Computed values

| formula | space group | system | experiment | method | remark | result |
|---|---|---|---|---|---|---|
| LiHfCoGe | F-43m | cell parameters taken from LiHfIrGe | - | MACE-MPA-0 (machine-learned potential) | - | bulk modulus 69 GPa |
| MnFeCoPt | I-4m2 | - | - | PBEsol | not the ground state | DOS near EF (about ±0.2 eV) 1.241 states/eV per atom; mean Fermi velocity ⟨vF⟩ 2.810 10⁵ m/s; spin polarisation near the Fermi level 34.68 %; modulus of rigidity (Hill average) 134.8 GPa; isotropic Young's modulus in the Voigt–Reuss–Hill (VRH) scheme 341.3 GPa; elastic constant C11 338.3 GPa |
| β-SnSe | - | - | SnSe (orthorhombic (GeS-type, Pnma)): smallest direct gap = 1.07 eV (single crystal, 20 K, photoreflectance) | LDA (VWN) | doubtful: the gap is so narrow that the bands may be crossed or inverted | computed lowest direct bandgap 0.268 eV |
| V2Cr3Fe | R-3m | - | - | MACE-MPA-0 (machine-learned potential) | - | lowest optical phonon frequency at Γ (imaginary shown as negative) 109.5 cm⁻¹ |
| Sc2AsTe | P63/mmc | - | - | r²SCAN | - | DOS near EF (about ±0.2 eV) 0.535 states/eV per atom; modulus of rigidity (Hill average) 54.15 GPa; isotropic Young's modulus in the Voigt–Reuss–Hill (VRH) scheme 132.6 GPa; elastic constant C11 140.6 GPa; elastic constant C12 43.99 GPa; elastic constant C13 52.50 GPa |
| HfZr2Ru4Ge2Si2 | Immm | - | - | SOGGA | - | computed band-gap energy 0.00 eV |
| NaGaAs | C2/m | - | - | r²SCAN | - | computed lowest direct bandgap 0.757 eV |
| Na5AuAs2 | R-3m | - | - | PBEsol | - | lowest optical phonon frequency at Γ (imaginary shown as negative) 50.17 cm⁻¹ |